Simulation summary

formula, symmetry, system, lab value, theory, remark, calculated largest gap near EF [eV], calculated HOMO-LUMO energy gap ΔEHL [eV]
Cs2PdCl4 (cesium tetrachloropalladate(II)), "P4/mmm, #123", "V_Cl (q = 0), 28-site supercell", -, PBE, -, 1.708, 0.616
anti-CdCl2-type Cs2O, R-3m, "F substituting for O, under +2% of biaxial strain in the (0001) plane, 8.33% F", Cs2O (R-3m): band gap 2.0 eV (n-type), PBEsol, "doubtful: the moment doesn't fit the electron count, so bands are partly filled on this k-mesh", 0.355, 0.000
CdZn2O3, Cmc21, "neutral Cd vacancy, 24-atom cell", -, r²SCAN+D4, -, 0.754, 0.000
Sn4S5Se3, Cm, "neutral Se vacancy (site 2 of 3), 24-atom cell", "undoped SnS1.25Se0.75 (alloy, P-3m1): optical gap 1.71 eV (300 K, piezoreflectance)", LDA, -, 0.304, 0.304
ZrHf3O8, Pmmm, -, -, AM05, -, 3.530, 3.530
AlInO3, "R32, #155", "V_O (q = 0) (2-fold site), 40-site supercell", -, PBE, -, 1.421, 1.421
calcium carbide-II, "C2/c, #15", -, -, RPBE, -, 2.077, 2.077
AlGaInAs3, "Pmm2, #25", -, -, r2SCAN, -, 1.187, 1.187